Pd7Fe in Fm-3m was studied in DFT-PBEsol, where its magnetization M equals 0.71 μB per atom.
LuOF in Pnma (keeping the ScOF lattice) was studied in DFT-HSE06, where its theoretical energy band gap equals 7.74 eV.
Within DFT (LDA), NbCu<sub>4</sub> in I4/m is found to have a density of states within about 0.2 eV of the Fermi energy of 0.662 states/eV per atom.
LiAgGa<sub>2</sub>S<sub>4</sub> in I-4 was studied in DFT-PBEsol, where its C<sub>13</sub> equals 49.40 GPa, its C<sub>33</sub> equals 73.25 GPa, its C<sub>44</sub> equals 31.23 GPa, its ν<sub>H</sub> equals 0.328, its longitudinal wave speed c<sub>L</sub> in a polycrystal equals 4.730 km s⁻¹ and its v<sub>t</sub> (polycrystal) equals 2.392 km s⁻¹.
Within PET-OMAD-S (machine-learned potential), BaCaGa in P-1 is found to have an atomic volume of 34.1 A^3/atom.
Within DFT-HSE06, Sn<sub>6</sub>S<sub>3</sub>TeSe<sub>2</sub> in Cm is found to have a conduction-band effective mass of 0.20 m0.
TiSi6C7 in R3m was studied in DFT-PBEsol, where its harmonic mean of the directional hole effective masses equals 0.818 m0, its G<sub>VRH</sub> equals 84.53 GPa, its Young's modulus E in the Hill approximation equals 223.9 GPa, its C<sub>11</sub> equals 448.3 GPa and its C<sub>12</sub> equals 113.8 GPa.
InSbSeTe<sub>2</sub> in C2/m was studied in rVV10, where its lowest optical-branch frequency at the BZ center (negative for an imaginary mode) equals 38.26 cm^-1.
Within DFT-HSE06, YAlO<sub>3</sub> in P6<sub>3</sub>cm is found to have a theoretical energy band gap of 5.69 eV.
α-GeTe was studied in mBEEF, where its atomic volume equals 26.3 A^3/atom. Experiment gives GeTe (Fm-3m) a volume of 27.16 Å³/atom (diffraction).
Hf<sub>3</sub>ZrO<sub>2</sub>S<sub>2</sub> in P3m1 was studied in MACE-MPA-0 (machine-learned potential), where its G<sub>VRH</sub> equals 58.87 GPa, its Young's modulus E in the Hill approximation equals 159.3 GPa, its C<sub>11</sub> equals 260.7 GPa, its C<sub>12</sub> equals 138.6 GPa, its C<sub>13</sub> equals 153.4 GPa and its C<sub>33</sub> equals 214.8 GPa.
Within HSE06+D3(BJ), TaReS<sub>2</sub>Se<sub>2</sub> in P3m1 is found to have an atomic volume of 18.4 A^3/atom.
Ti<sub>2</sub>Co<sub>3</sub>Al in R-3m was studied in AM05, where its E<sub>form</sub> equals -0.42 eV atom⁻¹.
Au<sub>2</sub>AlGaS<sub>4</sub> in I-4 was studied in DFT-PBEsol, where its lowest optical-branch frequency at the BZ center (negative for an imaginary mode) equals -28.63 cm^-1.
Within r²SCAN+D3(BJ)-ATM, GaAl<sub>2</sub>B<sub>2</sub>N<sub>5</sub> in Cm (strained +5.4% in shear between [001] and [010]) is found to have a strain energy of 13.63 meV per atom and a τ<sub>shear</sub> of 9.203 GPa.
Within HSE06+D3(BJ), TlInH<sub>2</sub>S<sub>2</sub> in P-1 is found to have an E<sub>form</sub> of -0.31 eV atom⁻¹.